Calculations on In2AlP2As (P3m1) (at 0.5 GPa) with GFN1-xTB (tight binding) yield an average volume per atom of 24.4 A^3/atom. With DFT (LDA), we obtain for ZrTi2CoSi4 (Pmm2) an average volume per atom of 14.2 A^3/atom. Calculations on Sr3Nb2VO9 (P-3m1) with PBE+U yield an average volume per atom of 13.5 A^3/atom. With PET-MAD-S 1.6 (machine-learned potential), we obtain for ordered Hf0.25Zr0.75O2 (I-42m) (-2% uniaxial strain along [110]) an average volume per atom of 11.2 A^3/atom. With MACE-MPA-0 (machine-learned potential), we obtain for NaLaTi2O6 (P4/mmm) an average volume per atom of 12.0 A^3/atom. With MACE-MPA-0 (machine-learned potential), we obtain for NiCu4Al7 (Pmmm) an average volume per atom of 15.8 A^3/atom. With DFT-PBEsol, we obtain for InGa2Sb2As (P3m1) (at 6 GPa) an average volume per atom of 26.0 A^3/atom. Calculations on PbSnSTe (Pmm2) (+3% biaxial strain in the (001) plane) with MACE-MPA-0 (machine-learned potential) yield an average volume per atom of 33.0 A^3/atom. With GFN1-xTB (tight binding), we obtain for Al5P2As3 (I-4m2) (-2% uniaxial strain along [100]) an average volume per atom of 21.3 A^3/atom. In experiments on Bi2O2Se (I4/mmm), the volume is 18.49 Å³/atom (diffraction). With DFT-PBEsol, we obtain for Bi2O2Se (bismuth oxyselenide) (I4/mmm) an average volume per atom of 18.2 A^3/atom. Calculations on PbSi3CGe3 (R3m) with DFT-PBE yield an average volume per atom of 20.7 A^3/atom. Calculations on Cu2ScAlO4 (P-3m1) with RPBE yield an average volume per atom of 12.0 A^3/atom. In experiments on unstrained Nb3Br8 (R-3m), the volume is 25.64 Å³/atom (diffraction). Calculations on Nb3Br8 (triniobium octabromide) (R-3m) (-1% biaxial strain in the (0001) plane) with PBE+D3(BJ) yield an average volume per atom of 24.8 A^3/atom. With DFT-PBE, we obtain for Ga2Al2GeO8 (Cm) (-0.8% biaxial strain in the (001) plane) an average volume per atom of 10.7 A^3/atom. Experimentally, ZnGeN2 (Pna21) has a volume of 11.40 Å³/atom (diffraction). Calculations on ZnGeN2 (zinc germanium nitride) (R3m) with RPBE+U yield an average volume per atom of 11.9 A^3/atom. With PET-OMAD-S (machine-learned potential), we obtain for ordered W0.5Mo0.5 (C2/m) (+1.5% uniaxial strain along [010]) an average volume per atom of 15.6 A^3/atom. Measurements on CuIr2S4 (Fd-3m) find a volume of 17.05 Å³/atom (295 K, diffraction). Calculations on thiospinel CuIr2S4 (Fd-3m) with DFT-r2SCAN yield an average volume per atom of 17.2 A^3/atom. Calculations on PdSb (P63/mmc) (started as wurtzite) with DFT-PBEsol yield an average volume per atom of 24.1 A^3/atom. With PBE+U, we obtain for EuSiAs (Pnma) an average volume per atom of 26.5 A^3/atom. Calculations on AlBi2FeO6 (R3) (at 20 GPa) with DFT-PBEsol yield an average volume per atom of 9.9 A^3/atom. Calculations on InAlN2 (P-6m2) with DFT-r2SCAN yield an average volume per atom of 12.6 A^3/atom. With PET-MAD-S 1.6 (machine-learned potential), we obtain for ordered MgS0.5Se0.5 (P3m1) an average volume per atom of 24.5 A^3/atom. Calculations on PbPd2O3 (Cmmm) (at 8 GPa) with PET-MAD-S 1.6 (machine-learned potential) yield an average volume per atom of 13.4 A^3/atom. With optB88-vdW, we obtain for ScNbPS2 (R3m) an average volume per atom of 19.6 A^3/atom.